First-principles data

Crystal & Space group & Case & Method & Remark & Result & experimental value \\
\hline
Ca2InGaAs2 & P4mm & at 3 GPa & GGA-PBEsol & without LO-TO splitting & highest Γ-point phonon frequency 252 cm⁻¹ & - \\
cubic Sr$_6$SnSiNF & F$\bar{4}$3m, #216 & - & MS2 & - & calculated direct gap E$_g$,dir 0.197 eV & - \\
In2Al2AsP3 & P3m1 & - & r²SCAN & - & E$_{form}$ -0.5 eV per atom & - \\
KSnS3 & P-1 & -3% biaxial strain in the (001) plane & r²SCAN & - & cell volume per atom 27 Å^3/atom & - \\
LaRhP & I41md & -2.4% uniaxial strain along [110] & PBEsol+DMFT & - & largest screened d-shell local moment in the paramagnetic phase 0.056 μ_B; maximum instantaneous local moment of a d shell 1.181 μ_B; quasiparticle mass enhancement factor m*/m$_b$ 1.062 & - \\
chalcopyrite AgGaSe$_2$ & - & - & PET-MAD-S 1.6 (machine-learned potential) & without LO-TO splitting & highest Γ-point phonon frequency 232 cm⁻¹ & highest zone-centre phonon 252.1 cm⁻¹ (polarised infrared spectroscopy) \\
trigonal RbCaSbI$_6$ & P312, #149 & biaxially strained by +0.75% in the (0001) plane & r²SCAN & - & E$_{strain}$ 0.319 meV per atom; avg. in-plane stress (+ = tension) 0.145 GPa & - \\
monoclinic Ca$_2$Si$_3$ & C2/m, #12 & - & GGA-PBEsol & - & cell volume per atom 22 Å^3/atom & - \\
trigonal Sn$_3$Se$_4$Te$_2$ & P$\bar{3}$m1, #164 & uniaxial strain ε = -1.6% along [11$\bar{2}$0] & rVV10 & without LO-TO splitting & highest Γ-point phonon frequency 211 cm⁻¹ & - \\
tetragonal LaAu$_2$Sn$_2$ & I4/mmm, #139 & cell parameters taken from LaAu$_2$Ge$_2$ & MS2 & - & electronic DOS in a window of about ±0.2 eV centered on the Fermi energy 0.275 states/eV per atom & - \\
monoclinic K$_2$Cd$_2$SSe$_2$ & C2/m, #12 & - & optB88-vdW & doubtful & hole effective mass (harmonic mean over directions) 1.239 m_0 & - \\
rhombohedral AuInTe$_2$ & R3m, #160 & - & PBEsol+D3(BJ) & - & calculated electronic band gap 0.0 eV & - \\